Simulation summary

Compound & Space group & experimental value & Functional & Result \\
\hline
rock-salt ZrN & Fm-3m, #225 & ZrN (Fm-3m): plasma energy 8.07 eV (film, 295 K, Drude-Lorentz fit to published optical spectra) & DFT (r2SCAN) & unscreened plasma frequency 8.9 eV; square root of the mean-square Fermi velocity 1.06 ×10⁶ m/s; Allen–Dynes logarithmically averaged phonon energy 29 meV; Allen–Dynes root-mean-square phonon frequency ω2 38 meV; electron-phonon coupling constant λ times mean square phonon energy 1200 meV²; phonon energy ħω where cumulative λ(ω) reaches λ/2 25 meV \\
Ta2GaC MAX phase & P6_3/mmc, #194 & - & PBEsol+SOC & ωp (E ∥ a) 5.5 eV; plasma frequency ωp along c 2.7 eV \\
Hf2Si & I4/mcm, #140 & - & PBEsol+SOC & unscreened plasma frequency 3.5 eV; square root of the mean-square Fermi velocity 0.44 ×10⁶ m/s; Allen–Dynes logarithmically averaged phonon energy 16 meV; Allen–Dynes root-mean-square phonon frequency ω2 20 meV; electron-phonon coupling constant λ times mean square phonon energy 100 meV²; phonon energy ħω where cumulative λ(ω) reaches λ/2 15 meV \\
MnFe3B4 & Pmm2, #25 & - & DFT-PBEsol & majority-spin plasma energy 2.4 eV; N(EF) for majority spin 0.16 per eV per atom; majority-spin electron–phonon coupling constant λ 0.30; spin-resolved λtr for the majority channel 0.30; ħω_p (minority spin) 2.8 eV; minority-spin density of states at the Fermi level 0.38 per eV per atom \\
hexagonal HfB2 & - & - & DFT (r2SCAN) & unscreened plasma frequency 4.8 eV; square root of the mean-square Fermi velocity 1.02 ×10⁶ m/s; Allen–Dynes logarithmically averaged phonon energy 39 meV; Allen–Dynes root-mean-square phonon frequency ω2 56 meV; electron-phonon coupling constant λ times mean square phonon energy 440 meV²; phonon energy ħω where cumulative λ(ω) reaches λ/2 25 meV \\
La3SnTe2 & Immm, #71 & - & PBEsol+SOC & unscreened plasma frequency 3.1 eV; square root of the mean-square Fermi velocity 0.55 ×10⁶ m/s; Allen–Dynes logarithmically averaged phonon energy 12 meV; Allen–Dynes root-mean-square phonon frequency ω2 13 meV; electron-phonon coupling constant λ times mean square phonon energy 37 meV²; phonon energy ħω where cumulative λ(ω) reaches λ/2 14 meV \\
ZrMoGe & Pnma, #62 & - & DFT (r2SCAN) & ωp (E ∥ a) 3.3 eV; Drude plasma frequency along b 2.5 eV; plasma frequency ωp along c 3.1 eV \\
La2Ni2GeAs & P-6m2, #187 & - & DFT (r2SCAN) & ωp (E ∥ a) 3.5 eV; plasma frequency ωp along c 0.75 eV \\
Zr3NbC2N2 & R-3m & - & DFT (r2SCAN) & ωp (E ∥ a) 6.4 eV; plasma frequency ωp along c 5.7 eV \\
ScNiCu & Cmcm, #63 & - & DFT (r2SCAN) & unscreened plasma frequency 4.3 eV; square root of the mean-square Fermi velocity 0.39 ×10⁶ m/s; Allen–Dynes logarithmically averaged phonon energy 16 meV; Allen–Dynes root-mean-square phonon frequency ω2 19 meV; electron-phonon coupling constant λ times mean square phonon energy 120 meV²; phonon energy ħω where cumulative λ(ω) reaches λ/2 17 meV \\
DyCuCd & P-62m, #189 & - & DFT (r2SCAN) & ωp (E ∥ a) 3.7 eV; plasma frequency ωp along c 5.3 eV \\
Y2RhSi3 & P6_3/mmc, #194 & - & DFT (r2SCAN) & ωp (E ∥ a) 2.8 eV; plasma frequency ωp along c 2.9 eV \\
LaZn4 & Cmcm & - & DFT (r2SCAN) & unscreened plasma frequency 3.8 eV; square root of the mean-square Fermi velocity 0.46 ×10⁶ m/s; DOS at EF summed over both spin channels 0.51 per eV per atom; electron–phonon coupling constant λ 0.55; electron–phonon transport coupling constant λtr 0.58; energy below which phonons contribute 50% of the transport coupling constant λtr 10 meV \\
Tb4Rh7Sb6 & Im-3m, #229 & - & DFT (r2SCAN) & unscreened plasma frequency 2.6 eV; square root of the mean-square Fermi velocity 0.33 ×10⁶ m/s; DOS at EF summed over both spin channels 0.47 per eV per atom; electron–phonon coupling constant λ 0.46; electron–phonon transport coupling constant λtr 0.49; energy below which phonons contribute 50% of the transport coupling constant λtr 12 meV \\
B33 ZrNi & Cmcm & - & DFT (r2SCAN) & ωp (E ∥ a) 4.2 eV; Drude plasma frequency along b 3.5 eV; plasma frequency ωp along c 3.3 eV \\
Pd5TlAs & P4/mmm, #123 & - & PBEsol+SOC & ωp (E ∥ a) 2.9 eV; plasma frequency ωp along c 3.5 eV \\
LaIrGe3 & I4mm & - & DFT (r2SCAN) & unscreened plasma frequency 3.8 eV; square root of the mean-square Fermi velocity 0.63 ×10⁶ m/s; DOS at EF summed over both spin channels 0.28 per eV per atom; electron–phonon coupling constant λ 0.33; electron–phonon transport coupling constant λtr 0.32; energy below which phonons contribute 50% of the transport coupling constant λtr 14 meV \\
Hf2PdSb3 & P-4m2, #115 & - & DFT (r2SCAN) & unscreened plasma frequency 4.0 eV; square root of the mean-square Fermi velocity 0.54 ×10⁶ m/s; DOS at EF summed over both spin channels 0.45 per eV per atom; electron–phonon coupling constant λ 0.59; electron–phonon transport coupling constant λtr 0.56; energy below which phonons contribute 50% of the transport coupling constant λtr 11 meV \\
Sn4As3 & R-3m, #166 & - & PBEsol+SOC & unscreened plasma frequency 5.4 eV; square root of the mean-square Fermi velocity 0.94 ×10⁶ m/s; DOS at EF summed over both spin channels 0.31 per eV per atom; electron–phonon coupling constant λ 0.46; electron–phonon transport coupling constant λtr 0.46; energy below which phonons contribute 50% of the transport coupling constant λtr 14 meV \\
BaPtAs2 & Cmcm, #63 & - & PBEsol+SOC & ωp (E ∥ a) 4.0 eV; Drude plasma frequency along b 2.3 eV; plasma frequency ωp along c 4.4 eV \\
Y3Ir2AuIn3 & P-62m & - & PBEsol+SOC & unscreened plasma frequency 3.4 eV; square root of the mean-square Fermi velocity 0.35 ×10⁶ m/s; DOS at EF summed over both spin channels 0.77 per eV per atom; electron–phonon coupling constant λ 0.52; electron–phonon transport coupling constant λtr 0.53; energy below which phonons contribute 50% of the transport coupling constant λtr 12 meV \\
Ni3B & Pnma, #62 & - & DFT (r2SCAN) & ωp (E ∥ a) 2.9 eV; Drude plasma frequency along b 3.9 eV; plasma frequency ωp along c 3.9 eV \\
L21 Ru2MnGa & - & - & DFT-PBEsol & plasma frequency per spin channel 1.8 eV; single-spin density of states at the Fermi energy 0.18 per eV per atom; electron–phonon coupling constant λ for each spin channel 0.19; λtr (each spin) 0.19 \\
Sn5Te6 & R-3m, #166 & - & PBEsol+SOC & ωp (E ∥ a) 3.0 eV; plasma frequency ωp along c 2.9 eV \\
ThPd2Ge2 & I4/mmm & - & PBEsol+SOC & unscreened plasma frequency 4.9 eV; square root of the mean-square Fermi velocity 0.62 ×10⁶ m/s; DOS at EF summed over both spin channels 0.45 per eV per atom; electron–phonon coupling constant λ 0.49; electron–phonon transport coupling constant λtr 0.49; energy below which phonons contribute 50% of the transport coupling constant λtr 8.9 meV \\
NiAs-type PtBi & P6_3/mmc, #194 & electron–phonon coupling constant 0.5264 (single crystal, by McMillan's formula, McMillan relation from measured Tc and calorimetric Debye temperature) & PBEsol+SOC & unscreened plasma frequency 6.4 eV; square root of the mean-square Fermi velocity 0.86 ×10⁶ m/s; DOS at EF summed over both spin channels 0.47 per eV per atom; electron–phonon coupling constant λ 0.52; electron–phonon transport coupling constant λtr 0.52; energy below which phonons contribute 50% of the transport coupling constant λtr 7.7 meV \\
NbCuSi2 & P4/nmm & - & DFT (r2SCAN) & unscreened plasma frequency 2.3 eV; square root of the mean-square Fermi velocity 0.40 ×10⁶ m/s; DOS at EF summed over both spin channels 0.17 per eV per atom; electron–phonon coupling constant λ 0.13; electron–phonon transport coupling constant λtr 0.14; energy below which phonons contribute 50% of the transport coupling constant λtr 38 meV \\
BaPdSi3 & I4mm, #107 & - & DFT (r2SCAN) & unscreened plasma frequency 5.0 eV; square root of the mean-square Fermi velocity 0.74 ×10⁶ m/s; Allen–Dynes logarithmically averaged phonon energy 19 meV; Allen–Dynes root-mean-square phonon frequency ω2 24 meV; electron-phonon coupling constant λ times mean square phonon energy 330 meV²; phonon energy ħω where cumulative λ(ω) reaches λ/2 20 meV \\
TbNiC2 & Amm2, #38 & - & DFT (r2SCAN) & unscreened plasma frequency 3.2 eV; square root of the mean-square Fermi velocity 0.41 ×10⁶ m/s; Allen–Dynes logarithmically averaged phonon energy 24 meV; Allen–Dynes root-mean-square phonon frequency ω2 43 meV; electron-phonon coupling constant λ times mean square phonon energy 1000 meV²; phonon energy ħω where cumulative λ(ω) reaches λ/2 22 meV \\
Pt2In3 & P-3m1 & - & PBEsol+SOC & unscreened plasma frequency 5.0 eV; square root of the mean-square Fermi velocity 0.97 ×10⁶ m/s; Allen–Dynes logarithmically averaged phonon energy 9.8 meV; Allen–Dynes root-mean-square phonon frequency ω2 12 meV; electron-phonon coupling constant λ times mean square phonon energy 30 meV²; phonon energy ħω where cumulative λ(ω) reaches λ/2 9.4 meV \\
Sc8N5 & R-3m, #166 & - & DFT (r2SCAN) & ωp (E ∥ a) 3.7 eV; plasma frequency ωp along c 1.2 eV \\
NiP & Cmc2_1, #36 & - & DFT (r2SCAN) & unscreened plasma frequency 2.7 eV; square root of the mean-square Fermi velocity 0.32 ×10⁶ m/s; Allen–Dynes logarithmically averaged phonon energy 21 meV; Allen–Dynes root-mean-square phonon frequency ω2 26 meV; electron-phonon coupling constant λ times mean square phonon energy 190 meV²; phonon energy ħω where cumulative λ(ω) reaches λ/2 20 meV \\